Calculated properties

1. LiPt intermetallic [P-6m2, #187]: DFT-r2SCAN length of lattice vector a 2.739 Å, lattice parameter c 4.186 Å [measured: a = 2.728, c = 4.226 Å (diffraction)]
2. the aqueous cleavage of the Si-B bond of Si(OH)3-BH3⁻ (a cluster model of boron-doped silicon) by OH⁻, 3 further explicit waters, etchant at 1 mol/L, a second alternative to the lowest path found, direct path with no adduct: r²SCAN-D4/SMD//B3LYP-D4 (remark: this method missed its lab check; continuum solvation is poor at so high a charge) maximum Gibbs energy rise from the reactants or any minimum to a later transition state at 25 °C 131.8 kJ mol⁻¹
3. Langmuir–Hinshelwood step MoCl* + H* → Mo* + HCl* on Si-terminated tetragonal MoSi2(112): rev-vdW-DF2 (remark: this method puts whole depositions too far uphill) energy of reaction with all species adsorbed separately 2.38 eV
4. Ge-H bond cleavage in GeH(SiH3)F-H (SiGe cluster model) by aqueous HF2⁻, 3 additional explicit water molecules, 1 M etchant, associative mechanism: PBE0-D3(BJ)/SMD//B3LYP-D4 (remark: this method missed its lab check; no saddle was found, so a constrained structure stands in for it) relative Gibbs energy of TS1 (Ge-F formation, 25 °C, separated reactants taken as zero) 30.1 kJ mol⁻¹
5. gaseous NHF, name: fluorohydridonitrogen: PBE0-D3(BJ)//ωB97X-D3(BJ) (remark: not checked against measurements) vertical ionization potential 12.21 eV, vertical EA 0.32 eV, EA_ad (anion is a loosely bound fragment complex) 1.13 eV, negative-ion vertical detachment energy (ion made up of loosely held fragments) 3.87 eV
6. amorphous oxide of In and Ga in the atomic ratio 1:1, In atom (with a share of the trapped electrons; neighbours O at 2.09, 2.19, 2.29 and 2.38 Å; nearest metal In at 2.87 Å; 1.55 Å from the defect) at an O vacancy (charge 0; the missing O was bonded to 2 In and 1 Ga; nearest metals In at 1.6 Å, In at 1.8 Å, Ga at 2.2 Å, Ga at 3.6 Å and Ga at 3.7 Å): DFT-r2SCAN (remark: such values missed their lab check, which had only other elements; a learned potential made the glass) ¹¹⁵In quadrupole coupling C_Q (eQV_zz/h) -272 MHz, EFG asymmetry parameter η 0.44
7. amorphous TiO2 with 4.1 OH per nm², reaction O-H* + MoO2Cl2 → O-MoO2Cl* + HCl at a full inhibitor layer of butylphosphonic acid (bound by BuPO3H2 + OH* → PC4H10O3* + H2O; 3.4 per nm²), less one molecule per cell,, 1.46 nm² cell, gas at 10 Pa: transition-state theory on optB88-vdW//r²SCAN+rVV10 (remark: not checked against measurements; a lower path may exist; an unconfirmed saddle; one patch of a glass that a learned potential made; the reference layer relaxed to a lower form; the separated products may be too high; with estimated vibrations) log10(net TOF / s⁻¹) at 250 °C, without competing reactions -7.1, log10(net TOF / s⁻¹) at 400 °C, without competing reactions -5.1, log10(net TOF / s⁻¹) at 550 °C, without competing reactions -3.8
8. fivefold-coordinated site on the α-AlF3 (01-12) surface, ligand transfer F* + AlCl(CH3)2 → CH3* + AlFCl(CH3), which hands CH3 to a top Al atom (originally bonded to 5 F), 1.92 nm² surface cell: r²SCAN+rVV10 (remark: this method missed its lab check on barriers; a higher saddle may lie on the way; the saddle may be that of another motion) forward activation barrier starting from the adsorbed reactant 0.67 eV, E_TS − E_separated reactants -1.53 eV, reverse activation barrier relative to the adsorbed products 0.49 eV, overall barrier including desorption (largest rise from any state to a later one) 3.09 eV
9. wurtzite GaN alloyed with Sc at 8.33% of the cation sites, ε = -2% (biaxial), (0001) film, Ga44Sc4N48 SQS supercell, collective wurtzite-to-wurtzite inversion via the layered-hexagonal geometry: DFT-r2SCAN P_sp (half the switching charge along c) 138.2 μC/cm2
10. attack of aqueous HF2⁻ on SiGe beneath its native oxide (modeled by the Si(OSiH3)(GeH3)2-GeH3 cluster) with rupture of the Si–Ge bond, 3 additional explicit water molecules, 1 M etchant, associative mechanism: r²SCAN-D4/SMD//B3LYP-D4 (remark: this method missed its lab check; rough, as its top isn't a saddle; ωB97M-V's barriers for Ge and SiGe are far above those from measured etch rates) maximum Gibbs energy rise from the reactants or any minimum to a later transition state at 25 °C 62.1 kJ mol⁻¹, lg(k/s⁻¹) per bond from Eyring theory at 25 °C and c(etchant) = 1 mol/L 1.9
11. gaseous PdF2, name: palladium difluoride: ωB97X-D3(BJ) (remark: a ground state's spin is unsure) q_Hirshfeld(Pd) 0.80 e, Hirshfeld charge per F atom -0.40 e, Hirshfeld ρ_s(Pd) 1.58, unpaired spin population on each fluorine from Hirshfeld analysis 0.21
12. reaction Rh(C2H4)2(Cp)* → Rh(cyclo[CCHCHCHCH])(C2H4)2* + H* on Rh(111) precovered with 5.7 NH per nm², surface cell area 1.57 nm²: rev-vdW-DF2 TS C···H distance (bond cleavage) 1.52 Å, ν_imag of the transition state (magnitude, slab frozen) 686 cm^-1, total net Bader charge of the adsorbed species in the TS geometry -0.12 e, ΔZPE‡ (forward) -0.20 eV
13. hydrogen interstitial (H_i) in amorphous Ga-Zn oxide with Ga:Zn = 2:1, number of atoms: 168, sample index: 8: DD-PBE0 + transition-state theory with r²SCAN prefactors (remark: a learned potential made the glass; the activation energy is too high, to judge by measurements) effective activation energy of defect diffusion, charge state +1, 100 to 400 °C 1.23 eV, log10 of the Arrhenius prefactor of the diffusivity in cm²/s for charge +1 between 100 and 400 °C -1.9
14. Ge, F-vacancy pair (F_i–V_Ge), at the measured lattice, charge -2, spin 1/2, about C1 symmetry, nucleus: Ge with 3 Ge at 2.46 to 2.52 Å and 1 F at 2.60 Å, with the most spin: PBEsol on HSE06 geometries (remark: probably depends on the cell's size; sensitive to the k-mesh; the isotropic part lacks core polarization) ⁷³Ge Fermi contact hyperfine interaction -154 MHz, uniaxial part (A∥ − A_iso)/2 of the Ge-73 hyperfine tensor -5.85 MHz
15. gas-phase reaction Si(CH3)2(N(CH3)2)2 + B(OH)(OSiH3)2 → Si(CH3)2(N(CH3)2)(OB(OSiH3)2) + HN(CH3)2, second reactant: a molecular model of boron's hydroxyl; surface modeled: silica: PBE0-D3(BJ)//ωB97X-D3(BJ) (remark: not checked against measurements; part of the path wasn't followed, so the barrier may be higher) ΔH‡ (298 K, singlet path, vs. separated reactants) 45.8 kJ mol⁻¹
16. Si-CH3-terminated amorphous SiO2 (4.1 groups per nm²), reaction HfCp(NMe2)3 → Hf(C5H5)(NMe2)2* + NMe2* (opening one of the surface's Si-O bonds; HfCp(NMe2)3 = (cyclopentadienyl)tris(dimethylamido)hafnium), A = 1.45 nm², P = 10 Pa: transition-state theory on r²SCAN+rVV10 (remark: this method missed its lab check on sticking probabilities; an unconfirmed saddle; may include the release of crowding strain; one patch of a glass that a learned potential made; the product can fall back, so it assumes a further step that takes 1 s; the slab may have a lower form; with estimated vibrations) log10(net TOF / s⁻¹) at 150 °C, without competing reactions -12.6, log10(net TOF / s⁻¹) at 250 °C, without competing reactions -13.3, log10(net TOF / s⁻¹) at 350 °C, without competing reactions -13.7, log10(net TOF / s⁻¹) at 450 °C, without competing reactions -14.0
17. gaseous WO2, name: tungsten dioxide: ωB97M-V//ωB97X-D3(BJ) W 5d AO contribution to the excess-electron MO (optimized anion) 62 %, W 6s AO contribution to the excess-electron MO (optimized anion) 15 %, O 2p AO contribution to the excess-electron MO (optimized anion) 12 %, share of the attached electron's orbital in the relaxed anion not accounted for by the isolated atoms' occupied shells 10 %, √⟨r²⟩ of the excess-electron orbital at the anion's equilibrium structure 1.5 Å
18. gaseous GeI2, name: diiodogermylene: ωB97X-D3(BJ) Ge(center)–I(ligand) distance 2.515 Å, I–Ge–I interatomic angle 100 deg
19. polar orthorhombic HfO2 (space group 29) with cation-site Cd at 3.12% and compensating O vacancies on 1.56% of the O sublattice, stress-free, one Hf31CdO63 SQS, homogeneous ferroelectric reversal, oxygen shifting across the cation planes via the Pbcm phase: DFT-r2SCAN (remark: the same calculation in r2SCAN+rVV10 missed its lab check; real films switch at far lower fields) intrinsic coercive field from the maximum slope of the switching path, forward 18.8 MV/cm, backward intrinsic coercive field (maximum-slope estimate from the switching path) 18.8 MV/cm
20. dimerized Si(100) (2×1) with a monolayer of H, one on each dimer atom, C atom (in C9H17HfN2; bonded to H, 2 C and Hf; one of 5 alike) of the adsorbed product of the step Si-H* + HfCp(NMe2)3 → Si-Hf(C5H5)(NMe2)2* + HNMe2, coverage 0.85 × 10¹⁴ cm⁻²: r²SCAN ΔSCF on r²SCAN+rVV10 geometries (remark: not checked against measurements; the product may have lower forms) C 1s core-level shift with respect to C bound to H, 2 C and Hf in gas-phase CpHf(NMe2)3 -0.30 eV, initial-state part of the C 1s shift (relative to C bonded to H, 2 C and Hf in gaseous HfCp(NMe2)3) 0.97 eV, final-state (screening) part of the C 1s shift (relative to C bonded to H, 2 C and Hf in gaseous HfCp(NMe2)3) -1.27 eV
21. aqueous conversion of [Mn(NH2OH)2(H2O)4]²⁺ (octahedral, sextet, ligand bound by 1 O on N and 1 amine N, protonated at O on N and amine N) to [Mn(NH2OH)2(H2O)4]²⁺ (octahedral, sextet, ligand bound by 2 O on N, protonated at amine N ×2), ligand, in any protonation state: hydroxylamine: ωB97M-V/SMD//B3LYP-D4 with no outer waters (remark: not checked against measurements) standard Gibbs energy change (ΔG°, 25 °C) 11.4 kJ mol⁻¹
22. a-InGaZnO (In:Ga:Zn = 2:1:1), In atom (bonded to 5 O; 3.26 Å from the defect) at interstitial H (charge -1; as H on metal; nearest metals Ga at 1.6 Å, Zn at 2.4 Å, In at 2.7 Å, In at 3.3 Å and In at 3.3 Å): LAK on r²SCAN geometries (remark: such values missed their lab check, which had only other elements; a learned potential made the glass; usually not the lowest form at this charge) ¹¹⁵In quadrupole coupling C_Q (eQV_zz/h) 204 MHz
23. SiH3OH_ads on molybdenum (111): rev-vdW-DF2 (remark: this method missed its lab check) energy of adsorption (negative = exothermic) -1.82 eV, energy of formation from H2O(g), SiH4(g) and H2(g) -2.45 eV
24. amorphous InGaZnO4, Ga atom (bonded to 5 O; 2.60 Å from the defect) at interstitial H (charge -1; as a hydroxyl; nearest metals Ga at 2.4 Å, Ga at 2.6 Å, Zn at 2.9 Å, In at 2.9 Å and Zn at 3.0 Å): DFT-r2SCAN (remark: such values missed their lab check; a learned potential made the glass; it may ionize in a larger cell; metals trap two of the electrons, and in HSE06 such forms are almost never as stable as charge +1; includes a lasting rearrangement of the glass) ⁷¹Ga C_Q -19.6 MHz, EFG asymmetry parameter η 0.74
25. AlN(0001), with three F for every four top Al atoms, Al atom (in AlCl2; bonded to 2 Cl, and to 2 F of the surface) of reacted AlCl3 (split into AlCl2 (on Al and F) and Cl (on Al)), coverage 1.00 per nm²: r²SCAN on r²SCAN+rVV10 geometries (remark: the slab has an unscreened polarization field; other products may be lower) Al Bader charge (ground state) 2.46 e, final-state Bader charge of Al, including the core-hole charge 2.78 e, ΔN_Bader of the adsorbate (core-hole state minus ground state, overestimates charge transfer) 0.21
26. wurtzite AlN with B on 8.33% of the cation sites, (0001) film at -1% biaxial strain, one quasi-random Al44B4N48 cell, lowest unconstrained path found for polarization reversal in 48 formula units: HSE06 on r²SCAN+rVV10 geometries (remark: not checked against measurements) ferroelectric switching energy barrier 85.7 meV per formula unit
27. gaseous Ru(OAc), name: (acetato)ruthenium: ωB97M-V//ωB97X-D3(BJ) (remark: not checked against measurements; not a one-electron transition, so may not be a spectrum's first strong band) vertical EA 0.74 eV, VDE of the anion 1.12 eV
28. gaseous GaMeCl, name: chloro(methyl)gallium: binary-encounter-Bethe (BEB) theory on Hartree-Fock orbitals with an ωB97M-V threshold (remark: not checked against measurements) electron-impact total ionization cross section (TICS) at 70 eV 9.31 Å², electron-impact total ionization cross section (TICS) at 100 eV 8.96 Å², electron-impact total ionization cross section (TICS) at 200 eV 7.08 Å², electron-impact total ionization cross section (TICS) at 500 eV 4.27 Å², electron-impact total ionization cross section (TICS) at 1000 eV 2.65 Å²
29. a-InGaZnO (In:Ga:Zn = 4:2:3), O atom (bonded to 2 In and 1 Zn at 1.94 to 2.16 Å), melt-quench model no. 1, without defects: HSE06 on r²SCAN geometries (remark: such values missed their lab check; a learned potential made the glass; the sign means little, as η is near 1) oxygen-17 quadrupolar coupling C_Q 3.16 MHz
30. regular C-C bond near the interface of SiO2 with the (0001) and (000-1) faces of 4H-SiC (model 4), 1.1 Å into the 4H-SiC from interface 1, the Si face, (0001), of 4H-SiC against SiO2, total charge 0, reaction: C-C + H2O → C-OH + H-C: DFT-r2SCAN (remark: one path at one site in one model; not checked against measurements) ΔE_IS vs. neutral site + H2O(g) 0.02 eV, TS energy referenced to the separated reactants, neutral site and gas-phase H2O 3.38 eV, ΔE_FS vs. neutral site + H2O(g) 1.68 eV
31. NH2/hydroxylated bixbyite In2O3(111), bridging OH density 3.4 nm⁻², molecular adsorption, coverage 0.56 nm⁻²: r²SCAN+rVV10 (remark: a self-trapped state could be lower; the gap nearly closes, so it's sensitive to the cell and method; a bond of the surface opens) Q_Bader(adsorbate), net 0.22 e, adsorption-induced vacuum level shift -0.45 eV, size of the Hirshfeld-partitioned spin moment on the adsorbed species 0.01 μB
32. sinoite (Si2N2O), B-for-Si substitution, charge 0, spin 1/2, about C1 symmetry, nucleus: Si with 1 O at 1.61 Å and 3 N at 1.69 to 1.81 Å, 1.81 Å from the atom with the most spin, mean of 2 alike: DD-PBE0 on HSE06 geometries ∫(ρ↑ − ρ↓) dV over the atom's Voronoi cell -0.001 electrons